Calculated properties

Si2CO6 (C2)
functional: r2SCAN+D3(BJ)
calculated direct band gap: 7.344 eV

stannite Cu2HgSnSe4 (I-42m), -1.2% biaxial strain in the (001) plane
functional: HSE06
calculated direct band gap: 0.340 eV
experiment: unstrained Cu2HgSnSe4 (tetragonal, I-42m): band gap 0.17 eV

Mo2Se3Te (R3m)
functional: HISS
calculated direct band gap: 1.171 eV
experiment: Mo2Se3Te (alloy, P63/mmc): optical gap 1.42 eV (1 layer, photoluminescence peak)

Al6GaSb4As3 (R3m), +1.5% equibiaxial strain in (0001)
functional: PBEsol
calculated direct band gap: 0.182 eV

C2H6Cl5TaTe (Cmc21)
functional: HSE06+D3(BJ)
calculated direct band gap: 2.740 eV

HgRb2Cs2Sb2 (R-3m), lattice fixed to that of Cs2K2HgSb2
functional: DD-RSH-CAM
calculated direct band gap: 1.965 eV

V2NaScO7 (C2)
functional: HSE06
calculated direct band gap: 4.811 eV

C8H8I4 (P21/c), +3% uniaxial strain along [010], other dimensions held
functional: r2SCAN+D3(BJ)
calculated direct band gap: 2.759 eV